{"formula": "AlCl3", "sg": "R-3, rhombohedral", "case": "on the lattice of CoCl3", "xc": "HSE06 hybrid DFT", "theoretical smallest direct gap [eV]": 6.795}
{"formula": "Ag2ZnSiTe4", "sg": "I-4, tetragonal", "xc": "r2SCAN meta-GGA", "theoretical smallest direct gap [eV]": 1.079}
{"formula": "Y2CuAgSe4", "sg": "Pm", "xc": "HSE06 hybrid DFT", "theoretical smallest direct gap [eV]": 2.419}
{"formula": "C8H18N2O4", "sg": "C2/m, monoclinic", "case": "at 4 GPa", "xc": "sX-LDA", "theoretical smallest direct gap [eV]": 6.333, "hole mass (harmonic mean over directions) [m_e]": 1.526}
{"formula": "Ag2HgSiS2Te2", "sg": "Aem2, orthorhombic", "xc": "WC", "theoretical smallest direct gap [eV]": 0.612}
{"formula": "MgCd2HgSTe3", "sg": "Pm", "case": "on the lattice of MgZn2HgSTe3", "xc": "HSE06 hybrid DFT", "theoretical smallest direct gap [eV]": 0.971}
{"formula": "Ba8Sn3GeP8", "sg": "P1, triclinic", "xc": "DFT (PBEsol)", "theoretical smallest direct gap [eV]": 0.528}
{"formula": "Pb2ScBiO6", "sg": "Fm-3m", "xc": "DD-RSH-CAM", "theoretical smallest direct gap [eV]": 4.353}
{"formula": "Mg3Cd2ZnSe6", "sg": "P-4m2", "xc": "HSE06 hybrid DFT", "theoretical smallest direct gap [eV]": 2.565, "hole mass (harmonic mean over directions) [m_e]": 0.445}
{"formula": "Se", "sg": "C2/c", "case": "at 4 GPa", "expt.": "Se (P3221) at ambient pressure: smallest direct gap = 1.95 eV (at an unstated temperature)", "xc": "HSEsol", "theoretical smallest direct gap [eV]": 0.971}
{"formula": "triclinic CaGe2O5", "xc": "HSE06 hybrid DFT", "theoretical smallest direct gap [eV]": 4.667}
{"formula": "C3H5N3O4", "sg": "Cc", "case": "at 1.5 GPa", "xc": "HSE06+D3(BJ)", "theoretical smallest direct gap [eV]": 5.183}